When monoclinic SnPbSi2O8 [P2/m] is calculated with RS-DDH, the calculated smallest direct gap is 2.852 eV.
When HfO2 [Pca21] (+0.5% uniaxial strain along [100]) is calculated with r2SCAN meta-GGA, the volume is 11.2 Å³/atom. As measured, unstrained HfO2 (P21/c) has a volume of 11.53 Å³/atom (diffraction).